Cu2CdSiS4 [Pmn21]
functional: OFR2
volume per atom: 18.8 Å3/atom
experiment: volume = 19.24 Å³/atom (diffraction)

PbAlO4B [Pnma]
functional: r2SCAN+D3
volume per atom: 11.4 Å3/atom
experiment: volume = 11.33 Å³/atom (diffraction)

indium antimonide-I
functional: MACE-MPA-0 (a learned potential that was trained on PBE), at its own relaxed structure and not DFT's
volume per atom: 36.1 Å3/atom
experiment: volume = 33.85 Å³/atom (diffraction)

TlBiTe2 [R-3m]
functional: SCAN
volume per atom: 34.9 Å3/atom

CuLa3O2S3 [Pnma]
functional: B3LYP
volume per atom: 20.2 Å3/atom
experiment: volume = 19.20 Å³/atom (diffraction)

hafnium tin carbide MAX phase
functional: AM05
volume per atom: 16.9 Å3/atom

rock-salt SmTe [Fm-3m], 4f electrons in the valence
functional: B3LYP
volume per atom: 38.6 Å3/atom

manganese tetraboride [P2_1/c]
functional: HSE06 hybrid DFT
volume per atom: 7.1 Å3/atom
experiment: MnB4 (C2/m): volume = 7.33 Å³/atom (diffraction)

Ni3Ce7 [P6_3mc]
functional: vdW-DF-cx
remark: it relaxed far from the starting structure
volume per atom: 22.2 Å3/atom

perovskite KZnF3 [Pm-3m]
functional: LAK
volume per atom: 13.3 Å3/atom
experiment: volume = 13.29 Å³/atom (diffraction)

InSb2Se4Br [C2/m]
functional: PBE+D3
volume per atom: 27.0 Å3/atom
experiment: volume = 27.35 Å³/atom (293 K, diffraction)

defect stannite In2HgTe4
functional: vdW-DF2
volume per atom: 40.4 Å3/atom
experiment: In2HgTe4 (I-4): volume = 33.81 Å³/atom (diffraction)

K2ReH9 [P-62m]
functional: GGA-PBE
volume per atom: 12.4 Å3/atom
experiment: volume = 12.23 Å³/atom (diffraction)

layered VLiO2
functional: HSE06+D3
volume per atom: 8.5 Å3/atom

hexagonal copper(II) selenide
functional: r2SCAN-L
volume per atom: 20.2 Å3/atom
experiment: volume = 19.31 Å³/atom (diffraction)

Ru2TiGe [Fm-3m]
functional: r2SCAN meta-GGA
volume per atom: 13.8 Å3/atom